Calculated properties

We ran HSE on SiC [Pbca] and found that its calculated bandgap is 3.55 eV. In experiments on SiC (α, P63mc), the band gap is 3.03 eV.
When NaMg16Zn15HTe31 [Cm] is calculated with HSEsol, the calculated bandgap is 2.48 eV.
We ran r²SCAN+rVV10 on Ac4GaN5 [Cmc2_1] and found that its calculated bandgap is 1.01 eV.
We ran HSE on BeAl2SiN4 [C2221] and found that its calculated bandgap is 5.80 eV.
When La3LuMo6O24 [P1] (no spin) is calculated with r²SCANh, the calculated bandgap is 4.59 eV.
When Rb4InHfZr2SbO12 [P3m1] is calculated with G0W0 with spin-orbit coupling, the calculated bandgap is 5.33 eV.
We ran GGA-PBEsol on Y3BiTi4O14 [C2/c] and found that its calculated bandgap is 2.87 eV.
We ran HSE on TlIn2F7 [C2/m] and found that its calculated bandgap is 4.92 eV.
We ran HSE on Sr5Ta4O15 [P-3m1] and found that its calculated bandgap is 4.45 eV. As measured, it has a band gap of 4.75 eV (powder).
When Hf7N7Te3 [P-6m2] is calculated with GGA-PBEsol, the calculated bandgap is 0.00 eV.
When Li6Co7 [P6/m] is calculated with r²SCAN, the calculated bandgap is 0.00 eV.
When Mg3ZnO4 [R-3m] is calculated with HSE, the calculated bandgap is 5.19 eV.
We ran G0W0 with spin-orbit coupling on SrZn3Ti4O12 [Im-3] and found that its calculated bandgap is 3.78 eV.
We ran r²SCAN on Hg3Zn3Se4S2 [I-42d] and found that its calculated bandgap is 0.62 eV.
When Na4Al3Ge3HO12 [P-43n] is calculated with HSE, the calculated bandgap is 4.78 eV.
We ran r²SCAN+U on LiCa6Co(SeO3)8 [I-4] and found that its calculated bandgap is 0.36 eV.